DFT results

[PBE] cubic CaZrO3 (Pm-3m): crystal density = 4.233 g/cc, mean nearest-neighbor separation = 2.235 Å, lattice parameter along the a axis = 4.128 Å, average Ca-site bond length (12 nearest neighbors) = 2.919 Å; vs measured: a = 4.02 Å (diffraction); CaZrO3 (perovskite type, Pnma): density 4.621 g/cm³ (X-ray cell volume)
[r2SCAN+D3(BJ)] BiSbS3 (R3m): crystal density = 5.643 g/cc, mean nearest-neighbor separation = 2.731 Å, lattice parameter along the a axis = 3.948 Å, c = 27.92 Å, average first-shell bond length around the S site = 2.808 Å
[PBE] 2H-gallium arsenide: crystal density = 5.007 g/cc, mean nearest-neighbor separation = 2.495 Å, lattice parameter along the a axis = 4.067 Å, c = 6.699 Å, minimum pair distance r_min around Ga sites = 2.495 Å; vs measured: a = 3.989, c = 6.564 Å (powder); GaAs (cubic, F-43m): density 5.31 g/cm³ (298 K)
[PBEsol] Na (Im-3m): crystal density = 1.052 g/cc, mean nearest-neighbor separation = 3.613 Å, lattice parameter along the a axis = 4.172 Å, average Na-site bond length (8 nearest neighbors) = 3.613 Å; vs measured: density 0.971 g/cm³ (at STP), a = 4.282 Å (bcc, 293 K)